Simulation summary

Calculations on ZrMoN2 (R-3m) with PET-MAD-S 1.6 (machine-learned potential) (remark: without LO-TO splitting) yield a highest optical phonon frequency at Γ of 530 cm-1. Calculations on a 2D sheet of WSSe (ε_biax = -1.6% in plane) with PBEsol (remark: without LO-TO splitting) yield a highest optical phonon frequency at Γ of 425 cm-1. With PET-OMat-S (machine-learned potential), we obtain for Mo4W3 (R-3m) (remark: without LO-TO splitting) a highest optical phonon frequency at Γ of 219 cm-1. Calculations on a 2D sheet of iron(II) selenide with PBE (remark: doubtful; without LO-TO splitting) yield a highest optical phonon frequency at Γ of 330 cm-1. Calculations on Zr2TiNbN4 (Pmmm) with MACE-MPA-0 (machine-learned potential) (remark: without LO-TO splitting) yield a highest optical phonon frequency at Γ of 533 cm-1. Calculations on Zn2CuO3 (P3m1) with MACE-MPA-0 (machine-learned potential) (remark: without LO-TO splitting) yield a highest optical phonon frequency at Γ of 461 cm-1. Calculations on Ag2AlGaSe4 (I-4) with LDA (remark: without LO-TO splitting) yield a highest optical phonon frequency at Γ of 348 cm-1. With r²SCAN+D3(BJ), we obtain for CdI2-type magnesium iodide (remark: without LO-TO splitting) a highest optical phonon frequency at Γ of 265 cm-1. Calculations on ordered Ge0.25Si0.75 (Pmn21) with PBE (remark: without LO-TO splitting) yield a highest optical phonon frequency at Γ of 481 cm-1. In the lab, Ge0.25Si0.75 (diamond-type random alloy, Fd-3m) shows a highest zone-centre phonon of 502 cm⁻¹ (film, 300 K, Raman scattering). With EAM (force field), we obtain for C15 Cu2Mg (under an applied pressure of 5 GPa) (remark: without LO-TO splitting) a highest optical phonon frequency at Γ of 313 cm-1. Calculations on yttrium orthoaluminate (R-3c) ((0001) in-plane biaxial strain of +1%, no out-of-plane cell relaxation) with PBEsol (remark: without LO-TO splitting) yield a highest optical phonon frequency at Γ of 739 cm-1. With r2SCAN, we obtain for SrAu2 (P6/mmm) (-1.5% biaxial strain in the (0001) plane) (remark: without LO-TO splitting) a highest optical phonon frequency at Γ of 134 cm-1.